DFT results

When orthorhombic BaZn₂ in Imma, no. 74 (compare: mixture) is calculated with RPBE against the same mixture, the energy in RPBE above the mixture of its competing phases is 0.0 meV per atom.
When monoclinic KCr₃S₅ in P2₁/m, no. 11 is calculated with PBE, the density is 3.42 g/cm³, the energy above competing phases is -10 meV/atom and the cohesive energy is 4.04 eV/atom.
We ran r2SCAN on SrFeAsF in P4/nmm and found that its volume is 18.4 Å³/atom.
We ran r2SCAN on CoNiP in Pnma and found that its calculated band gap is 0.00 eV.
We ran r²SCAN+rVV10 on orthorhombic CsFe₂Se₃ in Cmcm, no. 63 and found that its calculated band gap is 1.29 eV.
When monoclinic GdS₂ (gadolinium disulfide) in P2₁/c, no. 14 is calculated with r2SCAN, the shear modulus is 46 GPa and the Young's modulus is 117 GPa.
We ran HSE06 on monoclinic P₄S₆ (tetraphosphorus hexasulfide) in P2₁/m, no. 11 and found that its calculated least direct gap is 3.06 eV.
We ran PBE on HfRh in Pm-3m and found that its bulk modulus is 177 GPa.
We ran r2SCAN on cubic Na₂Ca₂(O₂)₃ in I2₁3, no. 199 and found that its calculated least direct gap is 2.67 eV.
We ran r²SCAN+D4 on rhombohedral YSb₃Se₆ in R3m, no. 160 and found that its formation energy is -0.72 eV/atom.
When orthorhombic NaRhH₆ in Amm2, no. 38 is calculated with r2SCAN, the density is 2.88 g/cm³, the energy above competing phases is 134 meV/atom and the cohesive energy is 2.64 eV/atom.
We ran r²SCAN+rVV10 on cubic KIn₃Br₄ in Pm3̄m, no. 221 and found that its volume is 35.0 Å³/atom.
We ran r2SCAN on tetragonal CeCo₂P₂ in I4/mmm, no. 139 and found that its bulk modulus is 138 GPa.
When orthorhombic K₂MnTe₂ in Ibam, no. 72 is calculated with r²SCAN+rVV10, the largest atomic moment is 4.28 μB, the magnetisation is 0.00 T and the lead of parallel spins over the best other order is -132 meV per magnetic atom.
We ran r²SCAN+U on monoclinic MnV₂O₅ in C2/c, no. 15 and found that its net magnetic moment is 0.00 μB/atom.
When monoclinic Ba₂ZnH₆ in C2, no. 5 is calculated with r2SCAN, the net magnetic moment is 0.00 μB/atom.
We ran PBEsol+DMFT at 600 K, paramagnetic on wurtzite MnO in P63mc (double counting: following, kelvin: 600) and found that its gap of the paramagnet by DMFT is 2.3 eV, its paramagnet's largest lasting local moment along one axis by DMFT is 4.8 μB and its largest instantaneous local moment along one axis by DMFT is 4.83 μB. In the lab, MnO (Fm-3m) shows a band gap of 3.7 eV.
When rhombohedral NiMn₂VO₆ in R3̄, no. 148 is calculated with r²SCAN+rVV10, the formation energy is -2.11 eV/atom.
When tetragonal YPd₂Ge₂ in I4/mmm, no. 139 is calculated with r2SCAN, the density is 8.16 g/cm³, the cohesive energy is 4.85 eV/atom and the states at Fermi level is 0.47 per eV per atom.
When trigonal BaMgAsH in P3m1, no. 156 is calculated with HSE06, the calculated band gap is 2.46 eV.
We ran r²SCANh on tetragonal Na3SbS4 in P-421c and found that its volume is 23.3 Å³/atom. In the lab, it shows a volume of 23.39 Å³/atom (diffraction).
We ran G₀W₀@HSE06 on rhombohedral TlTeBrF₆ in R3m, no. 160 (start: HSE06) and found that its least direct gap by G0W0 from HSE06 is 4.85 eV and its excess of the least direct gap over the band gap by G0W0 from HSE06 is 0.02 eV.
When KBeMnF6 in C2/c is calculated with HSE06, the net magnetic moment is 0.00 μB/atom.
When monoclinic Mn₂V₃F₁₂ in C2, no. 5 is calculated with r²SCAN+U, the formation energy is -3.01 eV/atom.